When phosphorus triiodide [No. 173] is calculated with r2SCAN+D3(BJ) (remark: without LO-TO splitting), the top optical phonon is 304 cm-1.

When ceria [No. 136] is calculated with r2SCAN (remark: without LO-TO splitting), the top optical phonon is 648 cm-1. Experiment gives CeO2 (cubic fluorite, Fm-3m) a highest zone-centre phonon of 462 cm⁻¹ (powder, Raman spectroscopy).

When a nanosheet of vanadium diselenide is calculated with CHGNet 0.3.0 (machine-learned potential) (remark: without LO-TO splitting), the top optical phonon is 249 cm-1.

We ran PET-OMAD-S (machine-learned potential) on ordered In0.5Ga0.5Sb [No. 156] (remark: without LO-TO splitting) and found that its top optical phonon is 202 cm-1.

We ran r2SCAN+D3(BJ) on Sn2GeSe6 [No. 162] (+2.4% biaxial strain in the (0001) plane) (remark: without LO-TO splitting) and found that its top optical phonon is 257 cm-1.

When GaSc5N6 [No. 12] is calculated with PET-MAD-S 1.6+D3(BJ) (machine-learned potential) (remark: without LO-TO splitting), the top optical phonon is 691 cm-1.

When Pb2NCl [No. 115] is calculated with PET-OMat-S (machine-learned potential) (remark: without LO-TO splitting), the top optical phonon is 378 cm-1.

We ran PBEsol on RbLi4La [P6/mmm] (-2% uniaxial strain along [0001]) (remark: without LO-TO splitting) and found that its top optical phonon is 314 cm-1.

When h-boron nitride (+3.38% shear strain between [1-100] and [11-20]) is calculated with GFN1-xTB (tight binding) (remark: without LO-TO splitting), the top optical phonon is 1275 cm-1. In experiments on unstrained BN (hexagonal, AA' stacking, P63/mmc), the highest zone-centre phonon is 1366 cm⁻¹ (Raman spectroscopy).

When zinc-blende Si0.5Ge0.5 (+1.6% biaxial strain in the (110) plane, other dimensions held) is calculated with PET-MAD-S 1.6 (machine-learned potential) (remark: without LO-TO splitting), the top optical phonon is 400 cm-1. In experiments on Si0.5Ge0.5 (diamond-type random alloy, Fd-3m), the highest zone-centre phonon is 490 cm⁻¹ (film, 300 K, Raman scattering).

We ran PBE on zinc silicon nitride [No. 166] (remark: without LO-TO splitting) and found that its top optical phonon is 704 cm-1.

When Ga5Al2PAs6 [R3m] is calculated with SevenNet-0 (machine-learned potential) (remark: without LO-TO splitting), the top optical phonon is 353 cm-1.

When SnCuHg2 [No. 225] is calculated with PET-OMat-S (machine-learned potential) (remark: without LO-TO splitting), the top optical phonon is 75 cm-1.

When HfGa2BaO6 [No. 121] is calculated with SevenNet-0 (machine-learned potential) (remark: without LO-TO splitting), the top optical phonon is 654 cm-1.

When nickel disilicide [No. 225] (-2.4% uniaxial strain along [001]) is calculated with PET-OMAD-S (machine-learned potential) (remark: without LO-TO splitting), the top optical phonon is 346 cm-1.

When a nanosheet of iridium oxide (+1% biaxial strain in its plane) is calculated with r2SCAN (remark: without LO-TO splitting), the top optical phonon is 549 cm-1.

When TaW3 [R-3m] is calculated with PET-OMAD-S (machine-learned potential) (remark: without LO-TO splitting), the top optical phonon is 208 cm-1.

When ordered Zn0.25Cd0.75Se [No. 121] (-2.4% uniaxial strain along [110], other dimensions held) is calculated with PBE+D3(BJ) (remark: without LO-TO splitting), the top optical phonon is 202 cm-1.

We ran PBE+D3(BJ) on copper(II) selenide [No. 129] (-0.75% uniaxial strain along [100]) (remark: without LO-TO splitting) and found that its top optical phonon is 240 cm-1. In the lab, unstrained CuSe (hexagonal CuSe, P63/mmc) shows a highest zone-centre phonon of 262 cm⁻¹ (powder, micro-Raman spectroscopy).

We ran PBEsol on ordered ZnSe0.5Te0.5 [No. 156] (-1.5% biaxial strain in the (11-20) plane) (remark: without LO-TO splitting) and found that its top optical phonon is 223 cm-1.

We ran SevenNet-l3i5 (machine-learned potential) on YInP2 [P4/mmm] (remark: without LO-TO splitting) and found that its top optical phonon is 271 cm-1.

When Ga8P3As3Sb2 [Pm] is calculated with GFN1-xTB (tight binding) (remark: without LO-TO splitting), the top optical phonon is 323 cm-1.

We ran PBE+D3(BJ) on ordered W0.5Mo0.5S2 [No. 187] (+2% uniaxial strain along [11-20]) (remark: without LO-TO splitting) and found that its top optical phonon is 464 cm-1.

When ordered Hf0.5Zr0.5O2 [No. 115] (-3% biaxial strain in the (100) plane) is calculated with r2SCAN (remark: without LO-TO splitting), the top optical phonon is 701 cm-1.